DFT results

When LaGaTe2 in Pmc2_1 is calculated with DFT-PBEsol, the V/N is 28.2 Å3/atom.
When B3 magnesium telluride is calculated with AM05, the V/N is 33.9 Å3/atom. As measured, MgTe (P63mc) has a volume of 33.00 Å³/atom (diffraction).
When Ti2CGe MAX phase is calculated with MACE-MPA-0 (machine-learned potential), the V/N is 13.4 Å3/atom.
When Ti3Pd5 in P4/mmm is calculated with DFT-r2SCAN, the V/N is 15.4 Å3/atom.
We ran DFT-r2SCAN on Ca2La4Ge2ON in I4/mmm and found that its V/N is 23.9 Å3/atom.
We ran DFT-HSE06 on c-Zr3N4 in I-43d (+2% biaxial strain in the (001) plane) and found that its V/N is 11.2 Å3/atom. In experiments on unstrained Zr3N4 (I-43d), the volume is 10.94 Å³/atom (diffraction).
We ran DFT-PBEsol on CaPtO3 in Cmcm and found that its V/N is 11.3 Å3/atom. When it is measured, the volume is 11.40 Å³/atom (diffraction).
We ran DFT-r2SCAN on ordered Mg0.5Cd0.5B2 in Pmmm and found that its V/N is 10.3 Å3/atom.
We ran PET-OMat-S (machine-learned potential) on ordered InAs0.25P0.75 in Pm-3m and found that its V/N is 21.8 Å3/atom.
We ran PET-OMAD-S+D3(BJ) (machine-learned potential) on BaSiP2O8 in C2/m (-2% uniaxial strain along [010]) and found that its V/N is 12.1 Å3/atom.
We ran HSE12s on SrSnP in P4/nmm and found that its V/N is 28.5 Å3/atom.
When ordered Hf0.5Zr0.5NbSi in I4mm is calculated with DFT-PBEsol, the V/N is 17.5 Å3/atom.
When NbHf5C6 in P-3m1 is calculated with PET-OMAD-S (machine-learned potential), the V/N is 12.0 Å3/atom.
We ran PET-MAD-S 1.6+D3(BJ) (machine-learned potential) on ordered AlTeCl0.5I0.5 in P1 and found that its V/N is 34.2 Å3/atom.
We ran DFT-PBEsol on barium zincate (BaZnO2) in Cmcm (at 5 GPa) and found that its V/N is 14.5 Å3/atom. Experimentally, BaZnO2 (P3121) at ambient pressure has a volume of 16.84 Å³/atom (diffraction).
When TiVPd8 in P4/m is calculated with HSEsol, the V/N is 14.4 Å3/atom.
We ran WC on ScPt2In in Cmcm and found that its V/N is 17.4 Å3/atom.
When NaLi2Zr3Rh3Sn3 in Imm2 (at 12 GPa) is calculated with PET-MAD-S 1.6+D3(BJ) (machine-learned potential), the V/N is 15.6 Å3/atom.
When AgVGe in P4/nmm is calculated with DFT-HSE06, the V/N is 16.5 Å3/atom.
When In5Ga2Sb3As4 in R3m (-1.2% uniaxial strain along [0001]) is calculated with CHGNet 0.3.0 (machine-learned potential), the V/N is 30.4 Å3/atom.
When Ca2P2O7 in C2/m is calculated with HISS, the V/N is 13.0 Å3/atom. Measurements on Ca2P2O7 (P41) find a volume of 12.27 Å³/atom (diffraction).
We ran MACE-MPA-0+D3(BJ) (machine-learned potential) on GeBiTe2Se in C2 and found that its V/N is 30.8 Å3/atom.
When orthorhombic perovskite scandium aluminate is calculated with DFT-HSE06, the V/N is 9.2 Å3/atom. When it is measured, the volume is 9.30 Å³/atom (diffraction).
When δ-AuSn in P63/mmc (-0.5% uniaxial strain along [11-20]) is calculated with DFT-HSE06 (remark: doubtful: differences from other cells or methods may come from unequal k-meshes, smearings or other settings), the V/N is 23.0 Å3/atom. As measured, unstrained AuSn (P63/mmc) has a volume of 22.35 Å³/atom (diffraction).
We ran DFT-PBEsol on KAg3ZrSe4 in P-43m and found that its V/N is 28.9 Å3/atom.
We ran DFT-HSE06 on kesterite Ag2ZnSnTe4 (+0.75% biaxial strain in the (001) plane) and found that its V/N is 32.6 Å3/atom.
When Sr2IrNi in R3m is calculated with r2SCAN+D3(BJ), the V/N is 29.8 Å3/atom.
When SrGaAlTe2S2 in Pnc2 is calculated with WC, the V/N is 27.5 Å3/atom.
We ran BEEF-vdW on Ir3Zn in Pmmm and found that its V/N is 14.5 Å3/atom.
We ran r2SCAN+rVV10 on Cr5S4 in I4/m (remark: not the ground state; doubtful) and found that its V/N is 18.2 Å3/atom.
We ran SevenNet-0 (machine-learned potential) on Ca2ThTe4 in Cmmm and found that its V/N is 37.4 Å3/atom.
We ran DFT-r2SCAN on ZrHfNbN3 in P3m1 (-1.5% biaxial strain in the (0001) plane) and found that its V/N is 11.3 Å3/atom.